{"compound": "CoIrNi2Si8", "space_group": "R-3m", "system": "+2% uniaxial strain along [0001]", "method": "r²SCAN", "DOS near E_F (about ±0.4 eV) [states/eV per atom]": 0.187}
{"compound": "WTa3O8", "space_group": "Pmmm, no. 47", "system": "using the WV3O8 cell parameters", "method": "PW91", "DOS near E_F (about ±0.4 eV) [states/eV per atom]": 0.470}
{"compound": "LiPdGaCl6", "space_group": "P-31c", "method": "r²SCAN", "DOS near E_F (about ±0.4 eV) [states/eV per atom]": 0.496}
{"compound": "Zr3Ti4N7", "space_group": "C2/m, no. 12", "system": "-1.6% axial strain in the [001] direction", "method": "GGA-PBEsol", "DOS near E_F (about ±0.4 eV) [states/eV per atom]": 0.394, "energy difference ΔE with respect to the unstrained lattice [meV/atom]": 4.149, "longitudinal stress in uniaxial tension (+) or compression (−) [GPa]": -7.957}
{"compound": "FeNi2O4", "space_group": "Fd-3m, no. 227", "system": "biaxially strained by +1.5% in the (001) plane", "method": "GGA-PBE", "remark": "doubtful", "DOS near E_F (about ±0.4 eV) [states/eV per atom]": 0.813, "energy difference ΔE with respect to the unstrained lattice [meV/atom]": 0.958, "mean in-plane stress σ_∥ (positive = tensile) [GPa]": 1.568}
{"compound": "NbMoO4", "space_group": "Pmn21, no. 31", "method": "r²SCAN", "DOS near E_F (about ±0.4 eV) [states/eV per atom]": 0.404}
{"compound": "Ta5NbN6", "space_group": "P-62m", "method": "optB86b-vdW", "DOS near E_F (about ±0.4 eV) [states/eV per atom]": 0.114}
{"compound": "NbW3S7Se", "space_group": "P3m1, no. 156", "method": "GGA-PBEsol", "DOS near E_F (about ±0.4 eV) [states/eV per atom]": 0.188}
{"compound": "PdMn", "space_group": "P4/mmm, no. 123", "experiment": "PdMn (CuAuI type, P4/mmm): ordered moment = 4.4 μB (for Mn, 298 K, neutron diffraction)", "method": "revPBE", "DOS near E_F (about ±0.4 eV) [states/eV per atom]": 0.495, "highest spin magnetic moment among all atomic sites [μ_B]": 3.648}
{"compound": "Ga3Al3N5P", "space_group": "P3m1, no. 156", "method": "GGA-PBEsol", "DOS near E_F (about ±0.4 eV) [states/eV per atom]": 0.058}
{"compound": "Ca2RuO4", "space_group": "Cmce, no. 64", "system": "+1.5% axial strain in the [010] direction", "experiment": "unstrained Ca2RuO4 (S-Pbca (insulating)): ordered moment = 1.3 μB (for Ru, neutron powder diffraction)", "method": "GGA-PBEsol", "DOS near E_F (about ±0.4 eV) [states/eV per atom]": 0.421, "electron spin polarization in an energy window around E_F [%]": -9.79, "highest spin magnetic moment among all atomic sites [μ_B]": 0.839, "energy difference ΔE with respect to the unstrained lattice [meV/atom]": 0.898, "longitudinal stress in uniaxial tension (+) or compression (−) [GPa]": 1.678}
{"compound": "Ba3Mg2Hf3Bi10", "space_group": "Amm2, no. 38", "method": "GGA-PBE", "DOS near E_F (about ±0.4 eV) [states/eV per atom]": 0.615}
{"compound": "NaLaVO4", "space_group": "I4mm", "system": "spins alternating (110) planes", "method": "GGA-PBE", "remark": "doubtful", "DOS near E_F (about ±0.4 eV) [states/eV per atom]": 0.405}
{"compound": "Pd7Se2", "space_group": "P21/c, no. 14", "method": "WC", "DOS near E_F (about ±0.4 eV) [states/eV per atom]": 0.556}
{"compound": "CuSn2ZnO4", "space_group": "P4/nmm, no. 129", "system": "using the CdSn2ZnO4 cell parameters", "method": "r²SCAN+D3(BJ)", "remark": "doubtful", "DOS near E_F (about ±0.4 eV) [states/eV per atom]": 0.206, "electron spin polarization in an energy window around E_F [%]": -14.11, "highest spin magnetic moment among all atomic sites [μ_B]": 0.219}
{"compound": "NbW2ZrSe8", "space_group": "P3m1, no. 156", "method": "GGA-PBE", "DOS near E_F (about ±0.4 eV) [states/eV per atom]": 0.332}